Computed values

When CsCdI3 (Pm-3m, No. 221) is calculated with r²SCAN, the νH is 0.290, the speed of sound (longitudinal, polycrystalline) is 2.749 km s⁻¹, the polycrystalline transverse sound velocity is 1.496 km s⁻¹ and the Debye characteristic temperature from elastic data is 141.9 K.

When B2 NiAl (Pm-3m) is calculated with GGA-PBEsol, the νH is 0.302, the speed of sound (longitudinal, polycrystalline) is 6.785 km s⁻¹, the polycrystalline transverse sound velocity is 3.617 km s⁻¹ and the Debye characteristic temperature from elastic data is 529.5 K. When it is measured, the Poisson's ratio is 0.313 (polycrystal, 295 K).

When Ta (Im-3m) is calculated with GGA-PBE, the νH is 0.353, the speed of sound (longitudinal, polycrystalline) is 4.221 km s⁻¹, the polycrystalline transverse sound velocity is 2.010 km s⁻¹ and the Debye characteristic temperature from elastic data is 255.4 K. In the lab, it shows a Poisson's ratio of 0.35 (bcc, soft annealed), a longitudinal speed of sound of 4159 m/s (293 K), a transverse speed of sound of 2.09 km/s and a Debye temperature of 240 K (bcc).

We ran GGA-PBE on cubic SrZrO3 (Pm-3m, No. 221) and found that its νH is 0.251, its speed of sound (longitudinal, polycrystalline) is 7.307 km s⁻¹, its polycrystalline transverse sound velocity is 4.215 km s⁻¹ and its Debye characteristic temperature from elastic data is 568.9 K. Measurements on SrZrO3 (Pnma) find a Poisson's ratio of 0.25.

When ScN (F-43m, No. 216) (lattice parameters set to InN values) is calculated with r²SCAN, the νH is 0.308, the speed of sound (longitudinal, polycrystalline) is 7.641 km s⁻¹, the polycrystalline transverse sound velocity is 4.027 km s⁻¹ and the Debye characteristic temperature from elastic data is 535.6 K. Experimentally, unstrained ScN (Fm-3m) has a Debye temperature of 721 K.

We ran GGA-PBEsol on cubic perovskite PbZrO3 and found that its νH is 0.291, its speed of sound (longitudinal, polycrystalline) is 5.873 km s⁻¹, its polycrystalline transverse sound velocity is 3.188 km s⁻¹ and its Debye characteristic temperature from elastic data is 437.3 K.

When zincblende BP is calculated with LDA, the νH is 0.137, the empirically estimated Vickers hardness is 24.42 GPa, the speed of sound (longitudinal, polycrystalline) is 11.31 km s⁻¹, the polycrystalline transverse sound velocity is 7.335 km s⁻¹ and the Debye characteristic temperature from elastic data is 1060 K. When BP (F-43m) is measured, the Poisson's ratio is 0.19, the Knoop hardness is 32 GPa and the Debye temperature is 985 K.

We ran GGA-PBE on vacancy-ordered double perovskite Rb2SnBr6 and found that its νH is 0.286, its speed of sound (longitudinal, polycrystalline) is 2.017 km s⁻¹, its polycrystalline transverse sound velocity is 1.104 km s⁻¹ and its Debye characteristic temperature from elastic data is 110.0 K.

We ran r²SCAN on SrSe (Fm-3m, No. 225) (lattice parameters set to SrTe values) and found that its νH is 0.116, its speed of sound (longitudinal, polycrystalline) is 3.297 km s⁻¹, its polycrystalline transverse sound velocity is 2.173 km s⁻¹ and its Debye characteristic temperature from elastic data is 211.0 K.

When CsLiCrO4 (F-43m, No. 216) is calculated with GGA-PBE, the νH is 0.338, the speed of sound (longitudinal, polycrystalline) is 4.050 km s⁻¹, the polycrystalline transverse sound velocity is 2.003 km s⁻¹ and the Debye characteristic temperature from elastic data is 247.0 K.

When zinc-blende GaAs (F-43m) is calculated with GGA-PBEsol, the νH is 0.243, the empirically estimated Vickers hardness is 6.533 GPa, the speed of sound (longitudinal, polycrystalline) is 4.904 km s⁻¹, the polycrystalline transverse sound velocity is 2.858 km s⁻¹ and the Debye characteristic temperature from elastic data is 333.5 K. Experimentally, it has a Poisson's ratio of 0.244 (isotropic average of measured elastic constants), a Knoop hardness of 7.35 GPa (Knoop microindentation), a longitudinal speed of sound of 5.24 km/s, a transverse speed of sound of 3.35 km/s (single crystal, 300 K, piezoelectrically active shear mode) and a Debye temperature of 344 K (zincblende, 300 K).

When cubic spinel ZnGa2O4 is calculated with GGA-PBE, the νH is 0.301, the speed of sound (longitudinal, polycrystalline) is 6.783 km s⁻¹, the polycrystalline transverse sound velocity is 3.618 km s⁻¹ and the Debye characteristic temperature from elastic data is 544.0 K.